First-principles data

PtO2 in #166 by r2SCAN+D3(BJ) -> calculated bandgap 1.64 eV; vs experiment: PtO2 (P-3m1): band gap 1.8 eV (nanostructure, quoted from Jin et al.)
CdCN2 in #166, +3% (11-20) biaxial strain by revPBE0 -> calculated bandgap 4.06 eV
ordered AlAs0.8Sb0.2 in #160 by HSE06 -> calculated bandgap 1.22 eV
MgScCu2 in #71 by HSE12s -> calculated bandgap 0.00 eV
TaInS2 in #187 by HSEsol -> calculated bandgap 0.00 eV
Ag2Pd2SnSb in #99 by PBEsol+DMFT -> calculated bandgap 0.00 eV
BaPtSn2Si in #107 by LDA (VWN) -> calculated bandgap 0.00 eV
Na4Au2PAs in #38 by r²SCAN -> calculated bandgap 0.55 eV
Ti2Ta2Ru in #139, at the lattice parameters of Ti2Mo2Ru by HSE06 -> calculated bandgap 0.00 eV
MgNb2O5 in #63, at the lattice parameters of MgTi2O5 by vdW-DF3-opt2 -> calculated bandgap 0.00 eV
Cu5InF8 in #82 by HSE06 (remark: doubtful) -> calculated bandgap 1.75 eV
Bi4Se4I3Cl in #8 by HSE06+D3(BJ) -> calculated bandgap 1.84 eV
chalcopyrite BeSiN2 in I-42d, at 2.5 GPa by DSH -> calculated bandgap 5.72 eV
Rb2PdP2 in Cmcm by r²SCAN -> calculated bandgap 1.25 eV
HfTaCu in #129 by MS-PBEl -> calculated bandgap 0.00 eV
ordered Sc0.5Ga0.5N in #166, +2% uniaxial deformation along [0001] by PBEsol -> calculated bandgap 1.34 eV
Ta3Mg in #123 by HISS -> calculated bandgap 0.00 eV
CCl4 in #121 by vdW-DF-cx -> calculated bandgap 4.25 eV
InAlWO6 in #163 by PBEsol -> calculated bandgap 2.56 eV
MgGa2Ge in #123 by LDA -> calculated bandgap 0.00 eV
ZrTiHf2O8 in #21, at the lattice parameters of ZrTiGe2O8 by r2SCANh -> calculated bandgap 4.77 eV
Ta3AlC2 in #194, +1.5% uniaxial deformation along [1-100] by r²SCAN -> calculated bandgap 0.00 eV
Rb2SnCd2Te4 in C2/m, on the lattice of Rb2SnZn2Te4 by HSE06 -> calculated bandgap 1.48 eV
AuPS2 in #8, +0.8% uniaxial deformation along [001] by HSE06+D3 -> calculated bandgap 1.02 eV
Ba3Cd3SbAs2H3 in #146, at the lattice parameters of Ba3Mg3SbAs2H3 by HSE06 -> calculated bandgap 1.81 eV
In6NP2As3 in #156, -2% (0001) biaxial strain by LC-ωPBE -> calculated bandgap 3.75 eV
InAl3P2SbAs in Amm2, at 6 GPa by HISS+SOC -> calculated bandgap 0.48 eV
GaBAs2 in #115 by HSE06 -> calculated bandgap 1.20 eV
Cs3AuC4N4 in #161 by PBEsol -> calculated bandgap 4.21 eV
HgPb2Cl4 in #12 by vdW-DF-cx -> calculated bandgap 2.09 eV
CaRh2GaSi in I4mm by AM05 -> calculated bandgap 0.00 eV
Nb3Ga in #59 by HSE06 -> calculated bandgap 0.00 eV; vs experiment: Nb3Ga (Pm-3n): band gap 0 eV (a metal, no gap)